With r2SCAN meta-GGA, we obtain for cubic CaPb₃ (Pm3̄m) an E_form of -0.40 eV atom⁻¹.
Calculations on tetragonal CZTS (P4̄2c) with DFT (PBEsol) yield an E_form of -0.49 eV atom⁻¹. Measurements on Cu2ZnSnS4 (I-4) find a formation enthalpy of -467.6 kJ/mol.
Calculations on UNiSn2 (P4/nmm) with DFT (PBEsol) (remark: not the ground state) yield an E_form of -0.13 eV atom⁻¹.
With DFT (PBEsol), we obtain for tetragonal Cr₂Ru₃Sn (P4/mmm) an E_form of 0.15 eV atom⁻¹.